First-principles data

Task: estimate the SevenNet-0 (machine-learned potential) result for Al2CuIrSc4 (R-3m, No. 166) (-1% biaxial strain in the (0001) plane).
Answer: volume 18.2 Å^3/atom

Q: What does r²SCAN give for fcc Ta?
A: The volume is 18.6 Å^3/atom.
When Ta (P-421m) is measured, the volume is 18.34 Å³/atom (diffraction).